HSE06 hybrid DFT predicts that Sb₂AlNAs₂ (P3m1) has a ΔE_f of 0.32 eV atom⁻¹.
HSE06 hybrid DFT gives Sc₄Se₃STe₂ (C2) a ΔE_f of -1.80 eV atom⁻¹.
MGGAC gives ZrPdAl₂ (Cmcm) an average DOS within approximately ±0.2 eV of the Fermi level of 0.373 states/eV per atom.
GGA-PBEsol predicts that Y₂Ir₆B (Fm3̄m) has an atomic volume of 15.1 Å³/atom.
r2SCAN meta-GGA gives YRhTe (F4̄3m) (under biaxial strain of -2.4% in the (111) plane) a strain-induced change in total energy of 15.29 meV/atom and an average of the two in-plane principal stresses (tension taken as positive) of -4.482 GPa.
rMS-RPBEl predicts that L10 AuCu (P4/mmm) (+2% uniaxial strain along [100]) has an average DOS within approximately ±0.2 eV of the Fermi level of 0.275 states/eV per atom, a Fermi-surface average of v_F of 9.953 10⁵ m/s and a uniaxial stress (tension positive) of 1.335 GPa.
MACE-MPA-0 (machine-learned potential) gives Pt2AuIn (P4/mmm) a Hill shear modulus of 46.20 GPa, a Young's modulus (Voigt–Reuss–Hill average) of 127.1 GPa, a C11 of 223.1 GPa, a C12 of 143.0 GPa, a C13 of 148.6 GPa and a C33 of 202.5 GPa.
GGA-PBEsol gives SrAg₂Al (R3m) an atomic volume of 24.5 Å³/atom.
MACE-MPA-0 (machine-learned potential) predicts that RbKIn₂PbSn (Imm2) has a Hill shear modulus of 7.61 GPa, a Young's modulus (Voigt–Reuss–Hill average) of 19.42 GPa, a largest normal-mode wavenumber at the simulation cell's Brillouin-zone center of 111.5 1/cm, an energy of mixing ΔE_mix (reference states: Rb₂In₂PbSn and K₂In₂PbSn, both in space group P4mm) of 0.879 meV/atom, a Hill-averaged Poisson ratio of 0.276 and a v_L (polycrystal) of 2.200 km/s.
rev-vdW-DF2 gives gallium(III) antimonide (+3.6% [001]/[110] shear strain) (remark: without LO-TO splitting) an ω_max(Γ) of 215 1/cm. Experimentally, unstrained GaSb (zinc blende, F-43m) has a highest zone-centre phonon of 225.6 cm⁻¹ (Raman scattering).
GGA-PBEsol gives Ag4SnSb (P4mm) an average DOS within approximately ±0.4 eV of the Fermi level of 0.305 states/eV per atom.
GGA-PBEsol gives Cd5HgS4Te2 (P1) (remark: doubtful: the gap is so narrow that the bands may be inverted) an effective mass of electrons of 0.05 mₑ.
PBEsol+D3(BJ) gives Ga₄PAs₂Sb (P4̄2m) (in the unit cell of Al₄PAs₂Sb) (remark: doubtful: the gap is so narrow that the bands may be crossed or inverted) a theoretical direct band gap of 0.101 eV.
r2SCAN+D3(BJ) predicts that ScBr₂Cl (P1) has a cell parameter a of 6.521 Å, a lattice parameter b of 6.582 Å, a lattice constant c of 7.261 Å, a theoretical density of 3.448 g/cc and a mean nearest-neighbour distance of 2.568 Å.
GGA-PBEsol gives CaInLiS₃ (C2/m) a Debye characteristic temperature from elastic data of 376.3 K.
GGA-PBEsol gives Rh3Al2In (P4/mmm) (remark: without LO-TO splitting) an ω_max(Γ) of 384 1/cm.
GGA-PBEsol predicts that YScCu (I4mm) (in the unit cell of YScAg) has a bulk resistivity × MFP, directional mean of 14.53 10⁻¹⁶ Ω m².
GGA-PBEsol predicts that HfTiMoCo (P4mm) has an average DOS within approximately ±0.2 eV of the Fermi level of 0.953 states/eV per atom, a Fermi-surface average of v_F of 2.898 10⁵ m/s, a DOS spin polarization near E_F of -5.68 %, a Hill shear modulus of 56.13 GPa, a Young's modulus (Voigt–Reuss–Hill average) of 152.2 GPa and a C11 of 244.9 GPa.
GGA-PBEsol predicts that Cs₂HgSnTe₄ (I4̄2m) has an atomic volume of 38.1 Å³/atom.
r2SCAN meta-GGA gives SrSi2-type barium silicide (under biaxial strain of +2.4% in the (001) plane) (remark: doubtful: the gap is so narrow that the bands may be crossed or inverted) a theoretical direct band gap of 0.153 eV. Measurements on BaSi2 (Pnma) find a smallest direct gap of 1.39 eV (film, 500 nm, 295 K, direct absorption edge from photocurrent spectrum).
N12 predicts that TaPd2 (I4/mmm) has a lowest optical-branch frequency at the BZ center (negative for an imaginary mode) of 125.6 1/cm.
GGA-PBEsol predicts that W4VRu (P4/mmm) has a bulk resistivity × MFP, basal plane of 9.179 10⁻¹⁶ Ω m², a ρ × λ parallel to the c axis of 14.03 10⁻¹⁶ Ω m², a Hill-averaged Poisson ratio of 0.341, a v_L (polycrystal) of 5.151 km/s, an isotropic aggregate V_S of 2.531 km/s and a Debye characteristic temperature from elastic data of 343.8 K.
HSE06 hybrid DFT predicts that GaAlNSb (P4̄m2) has an average DOS within approximately ±0.2 eV of the Fermi level of 0.259 states/eV per atom.
r2SCAN meta-GGA predicts that Sc₂GaAl₂N₅ (R3m) has an effective mass of electrons of 0.47 mₑ.